When SnGeSi2O8 (C2) is calculated with PBE, the mean electron effective mass is 0.58 electron masses.
We ran PBE on RbHgBr3 (Pm-3m) and found that its bulk modulus is 24 GPa.
When InCu2ScO4 (C2/m) is calculated with PBE, the mean electron effective mass is 0.51 electron masses.
In experiments on CsCl (Pm-3m), the band gap is 8.3 eV. We ran GW (G0W0 from PBE) on alpha-CsCl (Pm-3m) and found that its calculated smallest direct gap is 7.829 eV.
We ran PBEsol on AlInAs2 (P4/mmm) and found that its volume is 20.2 Å³ per atom.
When Zr3HfO8 (C2/c) is calculated with PBEsol, the energy relative to the P-4m2 order is -0.169 meV/atom.
When GaBNAs (P-6m2) (at 0.5 GPa) is calculated with r2SCAN+rVV10, the calculated smallest direct gap is 0.164 eV.
When Ni2PtPd (R-3m) is calculated with PET-OMat-S (machine-learned potential) (remark: without LO-TO splitting), the highest zone-center phonon frequency is 249 cm⁻¹.
When ZrTiNb4N6 (C2) (+1.6% biaxial strain in the (001) plane, other dimensions held) is calculated with PBEsol, the density of states within about 0.4 eV of the Fermi level is 0.424 states/eV per atom, the energy relative to the unstrained cell is 11.14 meV/atom and the mean in-plane stress, positive in tension is 10.39 GPa.
We ran PET-OMat-S (machine-learned potential) on NbW4 (C2/m) (remark: without LO-TO splitting) and found that its highest zone-center phonon frequency is 240 cm⁻¹.
In the lab, C (diamond) shows a smallest direct gap of 7.3 eV (E0' transition). When lonsdaleite (C) is calculated with GW (G0W0 from PBE), the calculated smallest direct gap is 6.646 eV.
When CaC2-type CaO2 is calculated with r2SCAN+rVV10, the calculated smallest direct gap is 3.615 eV.
When ZnPtTaLu (P4mm) is calculated with r2SCAN, the density of states within about 0.2 eV of the Fermi level is 0.634 states/eV per atom and the mean Fermi velocity is 4.024 10⁵ m/s.
We ran MACE-MPA-0 (machine-learned potential) on B2 AgY (remark: without LO-TO splitting) and found that its highest zone-center phonon frequency is 112 cm⁻¹.
When Mg3STe2 (I-4m2) is calculated with PBE, the lowest optical phonon at the zone centre (negative if imaginary) is 49.79 cm⁻¹.
We ran PBE on Ti4FeMnO8 (F-43m) (biaxial ε_∥ = +2%, (001) plane) and found that its calculated band gap is 0.00 eV.
When Sn3N4 (P31c) (ε_[1-100] = +1.2%, uniaxial) is calculated with PBEsol, the mean transverse strain is -0.395 %.
We ran RPBE on TaBiPb2O6 (R-3) (ε_[11-20] = +2%, uniaxial) and found that its calculated band gap is 1.98 eV.
When cubic TaKO3 (biaxial ε_∥ = +2.4%, (111) plane) is calculated with revPBE (remark: doubtful), the hole mass (harmonic mean over directions) is 1.590 m_e.
Experimentally, Fe3Si (Fm-3m) has a net moment of 1.2 μB/atom (roughly). When Fe3Si (Fm-3m) is calculated with r2SCAN, the net magnetic moment is 1.53 μB per atom.
We ran PET-OMAD-S (machine-learned potential) on NbTa2C3 (I4/mmm) and found that its bulk modulus is 298 GPa.
When VTiTa2C4 (C2/m) (ε_[010] = +2.4%, uniaxial) is calculated with PW91, the calculated band gap is 0.00 eV.
When Ni3CoSi8 (Cmmm) (under +6.75% shear between [100] and [001]) is calculated with PBEsol, the calculated band gap is 0.00 eV.
We ran PBE+D3(BJ) on GaInS2 (P-6m2) (biaxial ε_∥ = +1.5%, (0001) plane) and found that its strain normal to the (0001) plane is -0.932 %.